DFT results

At the DFT-LDA level, rocksalt HRb in Fm-3m shows a Poisson's ratio (Hill average) of 0.222, a longitudinal speed of sound in a polycrystal of 3.088 km/s, a transverse speed of sound in a polycrystal of 1.846 km/s and an elastic Debye temperature of 210.3 K. At the DFT (PBEsol) level, CaF2-type Al2Pt (under biaxial strain of +4.5% in the (110) plane) shows a density of 7.902 g/cm³, a mean distance to the nearest neighbour of 2.554 Å, a shortest distance from Pt to its first shell of neighbours of 2.554 Å, a longest distance from Pt to its first shell of neighbours of 2.607 Å and a strain normal to the (110) plane of -6.510 %. Measurements on unstrained Al2Pt (Fm-3m) find a density of 7.963 g/cm³ (X-ray). At the DFT (PBEsol) level, Pd in Fm-3m (at a pressure of 6 GPa) shows a phonon-limited resistivity at 300 K of 7 μΩ cm. Measurements on Pd (Fm-3m) at ambient pressure find a resistivity of 10.8 μΩ cm (bulk value). According to PET-OMAD-S (machine-learned potential), TlSe-type TlInTe2 in I4/mcm (remark: without LO-TO splitting) has a highest zone-center phonon frequency of 182 cm-1. At the r2SCAN meta-GGA level, B3 AlAs shows a volume of 23 Å³/atom. In experiments on it, the volume is 22.67 Å³/atom (diffraction). At the r²SCAN+rVV10 level, ordered Cd0.5Zn0.5 in Fd-3m shows a volume of 18 Å³/atom. At the HSE06@PBE level, CCaN2 in R-3m (at a pressure of 20 GPa) shows a computed band gap of 4.8 eV. At the DFT (PBEsol) level, AlCu2Ti in P4mm shows a lowest optical phonon at the zone centre (negative if imaginary) of 178.1 cm⁻¹, a resistivity from phonons at 300 K (in the basal plane) of 23.82 μΩ cm, a resistivity from phonons at 300 K (along c) of 22.12 μΩ cm, an electron-phonon coupling constant λ of 0.449 and an electrons' mean free path at 300 K of 5.569 nm.